Computed values

Q: What does LDA give for ordered Mg0.5Zn0.5SiSb2 (I-4)?
A: The formation energy from the elements is 0.0 eV atom⁻¹.

Task: estimate the r²SCAN+D3(BJ) result for 1T-VS2 (P-3m1) (+2.4% uniaxial strain along [11-20]).
Answer: D(E) averaged from about 0.2 eV below to about 0.2 eV above E_F 0.342 states/eV per atom, average band velocity magnitude at E_F 1.440 10⁵ m/s, spin polarization ratio near the Fermi energy 86.91 %, maximum site-projected spin moment 1.126 μB, energy difference ΔE with respect to the unstrained lattice 3.921 meV/atom and uniaxial stress (tension positive) 2.786 GPa

Q: What does PBEsol give for TiAgF6 (P-1) ((001) biaxial strain, ε = +1.5%)?
A: The average volume per atom is 15 A^3/atom.
In the lab, unstrained TiAgF6 (P-1) shows a volume of 14.10 Å³/atom (diffraction).

Q: What does PBEsol give for RaPdF6 (R-3m)?
A: The second-order elastic constant C13 is 29.65 GPa, the second-order elastic constant C33 is 109.9 GPa, the second-order elastic constant C44 is 15.22 GPa, the Poisson's ratio (Hill) is 0.317, the speed of sound (longitudinal, polycrystalline) is 3.564 km s⁻¹ and the v_t (polycrystal) is 1.843 km s⁻¹.

Task: estimate the PBEsol result for MoNiGe2 (P4mm) (at the lattice parameters of MoNiCu2).
Answer: mean NN distance 2.458 Å and mean distance between the germanium site and the 12 closest atoms 2.623 Å

Q: What does HSE06 give for HfTiSe3S (C2)?
A: The calculated bandgap energy is 0.7 eV.

Task: estimate the r2SCAN result for IrGe2 (Pnnm).
Answer: lowest optical-branch frequency at the BZ center (negative for an imaginary mode) 64.58 cm⁻¹

Task: estimate the GAM result for CdCN2 (I-42d).
Answer: harmonic average of the effective mass of holes over crystal directions 1.915 m0

Q: What does r2SCAN give for Ti2IrNiCu2Al2 (P-4m2)?
A: The lattice parameter a is 4.231 Å, the cell length c is 6.000 Å, the ρ_calc is 8.158 g/cc and the mean NN distance is 2.582 Å.

Task: estimate the HSE12s+SOC result for BaAgAu2Zn (I-4m2).
Answer: calculated bandgap energy 0.0 eV

Q: What does r²SCAN+D3(BJ)-ATM give for CsGaS2 (C2) (at the lattice parameters of CsGaSe2)?
A: The mean electronic dielectric constant ε_∞ is 3.041 and the mean long-wavelength refractive index is 1.744.

Task: estimate the r²SCAN+D3(BJ) result for SrAl2S4 (I422) ((110) biaxial strain, ε = -0.8%).
Answer: lowest optical-branch frequency at the BZ center (negative for an imaginary mode) 63.35 cm⁻¹, mean electronic dielectric constant ε_∞ 4.326 and mean long-wavelength refractive index 2.080